Computed values

Calculations on Ti3Co3Ge2Si (space group P-6) (+3.6% uniaxial strain parallel to [1-100]) with r2SCAN yield a V/N of 13.4 Å^3/atom.

Calculations on ordered Sc0.5Ga0.5N (space group C2/m) (ε_biax = +1% in the (001) plane) with PET-MAD-S 1.6 (machine-learned potential) yield a V/N of 10.6 Å^3/atom.

When Ag (Fm-3m) is measured, the volume is 17.06 Å³/atom (diffraction). Calculations on Ag (space group Fm-3m) with PBE yield a V/N of 17.8 Å^3/atom.

Calculations on NbTi3O8 (space group P2/m) (-0.5% biaxial strain in the (010) plane) with SevenNet-l3i5 (machine-learned potential) yield a V/N of 11.0 Å^3/atom.